Computed values

When a neutral Y vacancy (8-fold site) in Y3RhZn2 (P4/mmm) (24-atom cell, from the pure elements) is calculated with DFT-LDA (remark: doubtful: it includes the strain energy of another functional's geometry), the formation energy E_f is 3.28 eV.
We ran r²SCAN on Fe3Pt(0001) surface (P63/mmc, hexagonal) (14.9 Å slab) and found that its density of electronic states g(E) within roughly 0.2 eV on either side of the Fermi level is 0.794 states/eV per atom, its spin polarization around the Fermi energy is -70.45 % and its maximum local spin moment is 3.172 μ_B.
When a palladium-for-gold substitution (Pd_Au) (6-fold site) in Ni2AuIn2 (P3m1, trigonal) (on 1 of 6 sublattice sites) is calculated with GGA-PBEsol, the energy of substitution is 0.05 eV.
When a germanium-for-bismuth substitution (Ge_Bi) in Sr3Bi2 (P-3m1, trigonal) (on 1 of 12 sublattice sites) is calculated with GGA-PBEsol (remark: doubtful: the k-mesh, or the interpolation on it, may be too coarse), the cell spin magnetic moment is 0.222 μ_B and the maximum local spin moment is 0.085 μ_B.
We ran r²SCAN on RbMgIrCl6(11-20) surface (P312, trigonal) (12.5 Å slab) and found that its electron affinity (EA) is 5.16 eV.
When Hf2Ti3Ge4 (P21/c, monoclinic) is calculated with PET-OMAD-S (machine-learned potential), the lowest ω_opt(Γ) (< 0 if imaginary) is 91.15 1/cm.
When a (10-10) film of AuGa (about 10 Å thick, with In for the outermost Ga) is calculated with HSE, the vacuum work function is 4.07 eV.
We ran PET-MAD-S 1.6 (machine-learned potential) on SrLa3Ag2Zn2 (Cm, monoclinic) and found that its GH is 12.40 GPa, its isotropic Young's modulus in the Voigt–Reuss–Hill (VRH) scheme is 33.56 GPa, its max. Γ phonon freq. (computed cell) is 136.3 1/cm, its νH is 0.353, its longitudinal wave velocity of the polycrystalline aggregate is 2.961 km/s and its transverse acoustic velocity vT in polycrystalline form is 1.411 km/s.
We ran HSE on the (110) surface of NiB (I41/amd) (6.2 Å film) (remark: doubtful: it includes the strain energy of another functional's geometry) and found that its E_surf is 1.71 J/m^2.
We ran r²SCAN on a bismuth-for-germanium substitution (Bi_Ge) in a sheet of Ge2AlTaO6 (on 1 of 6 sublattice sites) and found that its cell spin magnetic moment is 1 μ_B and its maximum local spin moment is 0.285 μ_B.
When BaTiO3 (R3m) is measured, the bulk modulus is 124 GPa (rhombohedral perovskite, 175 K, high-pressure neutron powder diffraction). When rhombohedral BaTiO3 is calculated with HSE, the bulk modulus B0 is 108 GPa.
When Rb2VCl3F (Immm) is calculated with GGA-PBEsol (remark: not the ground state), the cell volume per atom is 24.2 A^3/atom.